{"formula": "MoIr5", "sg": "Cmmm, #65", "case": "at a pressure of 8 GPa", "xc": "HSE06 hybrid DFT", "N(E) within ~0.2 eV of EF [states/eV per atom]": 0.484}
{"formula": "Nb3Si2", "sg": "P4/mbm", "xc": "PET-OMat-S (machine-learned potential)", "volume [Å3/atom]": 16}
{"formula": "MoZn2Al", "sg": "P4/mmm, #123", "case": "shear strain of +1.5% between the [100] and [001] directions", "xc": "HISS", "remark": "without LO-TO splitting", "highest Γ-point phonon frequency [cm⁻¹]": 340}
{"formula": "FeRu3Ga12", "sg": "Amm2, #38", "case": "under biaxial strain of +2.4% in the (001) plane", "xc": "HSE06 hybrid DFT", "remark": "without LO-TO splitting", "highest Γ-point phonon frequency [cm⁻¹]": 337}
{"formula": "LiBa2CuBi2", "sg": "P-6m2, #187", "xc": "PET-MAD-S 1.6+D3(BJ) (machine-learned potential)", "volume [Å3/atom]": 31}
{"formula": "FeSi-type CoSi", "case": "-1.5% [111] uniaxial strain", "xc": "GFN1-xTB (tight binding)", "remark": "without LO-TO splitting", "highest Γ-point phonon frequency [cm⁻¹]": 423, "experiment": "unstrained CoSi (P213): highest zone-centre phonon 420 cm⁻¹ (single crystal, infrared reflectivity)"}
{"formula": "Sb2Al2PAs3", "sg": "R3m, #160", "xc": "DFT-LDA", "N(E) within ~0.2 eV of EF [states/eV per atom]": 0.301}
{"formula": "LaPtPdIn", "sg": "R3m, #160", "xc": "GGA-PBEsol", "volume [Å3/atom]": 22}
{"formula": "MgCdZn2", "sg": "Cmmm, #65", "xc": "r2SCAN+D4", "computed VBM–CBM gap [eV]": 0.0}
{"formula": "V4ReCu3As4", "sg": "I4mm, #107", "xc": "HSEsol", "computed VBM–CBM gap [eV]": 0.0}
{"formula": "FeSi4", "sg": "Fmmm, #69", "xc": "r2SCAN meta-GGA", "N(E) within ~0.4 eV of EF [states/eV per atom]": 0.332}
{"formula": "ZnSiO3", "sg": "R32, #155", "xc": "rigid-ion Morse (force field)", "C44 [GPa]": 44.01, "Poisson's ratio from the Hill-averaged bulk and shear moduli": 0.349, "longitudinal sound velocity vl (polycrystalline) [km/s]": 7.777, "transverse elastic wave velocity in the polycrystal [km/s]": 3.741, "θD from elastic constants [K]": 603.0}
{"formula": "BaHOBr", "sg": "P63mc, #186", "xc": "PBEsol+D3(BJ)", "remark": "doubtful: it includes the strain energy of another functional's geometry", "heat of formation [eV/atom]": -2.2}
{"formula": "Y2SeO5", "sg": "Aem2, #39", "case": "keeping the Bi2SeO5 lattice", "xc": "rVV10", "computed lowest direct bandgap [eV]": 3.581}
{"formula": "ScGeSbTe4", "sg": "R3m", "xc": "TM", "remark": "doubtful: it includes the strain energy of another functional's geometry", "heat of formation [eV/atom]": -0.5}
{"formula": "Al4Sn", "sg": "I4/m, #87", "xc": "DFT-LDA", "remark": "without LO-TO splitting", "highest Γ-point phonon frequency [cm⁻¹]": 262}